Computed values

orthorhombic K2 Mg1 O4 Si1 (C2221)
functional: DFT-HSE06
calculated band gap: 5.6 eV

monoclinic Ta-Mn-Co-Al compound Ta4Mn5CoAl2 (C2/m)
functional: DFT-r2SCAN
net magnetic moment μ: 0.3 μB/atom

monoclinic Rh1 Sb1 Si1 (P21/c)
functional: r2SCAN+rVV10
volume: 18 Å^3/atom

BaCaSn (Pnma)
functional: r2SCANh
calculated band gap: 0.8 eV

monoclinic Hf3TiN5 (hafnium titanium nitride) (Cm)
functional: DFT-r2SCAN
volumetric mass density: 9.91 g cm⁻³
energy above the convex hull of competing phases: 46 meV/atom
atomization energy per atom: 7.15 eV/atom
DOS at EF: 0.19 per eV per atom

MgSi3 (P-3)
functional: DFT-r2SCAN
volume: 21 Å^3/atom

tetragonal PtCu2P2 (platinum copper phosphide) (I4/mcm)
functional: r2SCAN+rVV10
net magnetic moment μ: 0.0 μB/atom

Mo2O3 (Ia-3), (110) surface
functional: r2SCAN+U
E_surf: 1.4 J m-2

CsCu3TiSe4 (P21/m)
functional: HSEsol
net magnetic moment μ: 0.0 μB/atom

tetragonal Mn-Be compound Mn2Be (I4/mcm)
functional: DFT-r2SCAN
formation energy from the elements: -0.1 eV/atom

In2RuMoSe6 (R-3m)
functional: r2SCAN+rVV10
formation energy from the elements: -0.4 eV/atom

tetragonal N4 Si1 Zr2 (P-4m2)
functional: DFT-r2SCAN
volume: 12 Å^3/atom

rhombohedral Mn3MoO6 (manganese molybdenum oxide) (R3), start: HSE06
functional: G₀W₀@HSE06
bandgap from single-shot GW on top of HSE06: 2.18 eV
minimum spin-conserving direct band gap (HSE06+G0W0): 2.24 eV
CBM spin splitting ΔE_CBM (G₀W₀/HSE06): 0.17 eV
exchange splitting of the valence band maximum from G0W0 on top of HSE06: 0.35 eV

Co3Si5 (I4/m), (211) surface
functional: DFT-r2SCAN
work function Φ: 4.9 eV

orthorhombic Ca4Cu2Fe2O9 (calcium copper iron oxide) (Pmc21)
functional: r2SCAN+U
net magnetic moment μ: 0.0 μB/atom

chalcopyrite MgSiAs2 (I-42d)
functional: r2SCAN+rVV10
bulk modulus K: 67 GPa

orthorhombic NiRuTaO6 (nickel ruthenium tantalum oxide) (Pmmm)
functional: r2SCAN+U
calculated band gap: 0.3 eV

SrFeAsO (P21/m)
functional: DFT-r2SCAN
maximum atomic magnetic moment μ_max: 3.30 Bohr magnetons
saturation magnetisation μ_0M_s: 0.00 T
magnitude of the spin polarization at the Fermi level: 0.00 %
FM stabilisation energy against the most favourable competing order: -169 meV per magnetic atom

triclinic As1 Co1 Cu1 O5 (P-1)
functional: r2SCAN+U+rVV10
maximum atomic magnetic moment μ_max: 2.61 Bohr magnetons

monoclinic K2Mn2O3 (potassium manganese oxide) (P21/c)
functional: r2SCAN+U
maximum atomic magnetic moment μ_max: 3.91 Bohr magnetons
saturation magnetisation μ_0M_s: 0.00 T
FM stabilisation energy against the most favourable competing order: -98 meV per magnetic atom

rock-salt ThN (Fm-3m), (210) surface
functional: DFT (LDA)
E_surf: 1.9 J m-2

monoclinic C1 N4 Si4 (P21)
functional: DFT-r2SCAN
formation energy from the elements: -1.0 eV/atom

La3Hf4N3 (P-3)
functional: DFT-r2SCAN
volumetric mass density: 9.53 g cm⁻³
energy above the convex hull of competing phases: 52 meV/atom
atomization energy per atom: 6.30 eV/atom
DOS at EF: 0.56 per eV per atom

tetragonal CuMg2InTe4 (copper magnesium indium telluride) (I-42m)
functional: DFT-r2SCAN
net magnetic moment μ: 0.0 μB/atom

monoclinic Fe2Ga2Te5 (iron gallium telluride) (P2)
functional: r2SCAN+rVV10
maximum atomic magnetic moment μ_max: 3.19 Bohr magnetons
saturation magnetisation μ_0M_s: 0.00 T
FM stabilisation energy against the most favourable competing order: -173 meV per magnetic atom

hexagonal RuB (ruthenium boride) (P-6m2)
functional: DFT-r2SCAN
modulus of rigidity: 193 GPa
tensile modulus: 483 GPa

Pb2Sb (P-3m1), no spin
functional: r2SCAN+rVV10
calculated band gap: 0.0 eV

tetragonal Mn-Ni-Cu-Au compound Mn4Ni3Cu8Au (P4/mmm)
functional: DFT-r2SCAN
volume: 12 Å^3/atom

Cs3HSe2O8 phase III
functional: DFT-r2SCAN
volume: 20 Å^3/atom
measured: Cs3HSe2O8 (P21/m): volume = 18.88 Å³/atom (diffraction)

orthorhombic SrY2Te4 (strontium yttrium telluride) (Pnma)
functional: r2SCAN+rVV10
volume: 34 Å^3/atom

triclinic Cu-Bi compound Cu8Bi (P-1)
functional: DFT-r2SCAN
volume: 14 Å^3/atom

hexagonal CaCuAs (calcium copper arsenide) (P-6m2)
functional: DFT-r2SCAN
net magnetic moment μ: 0.0 μB/atom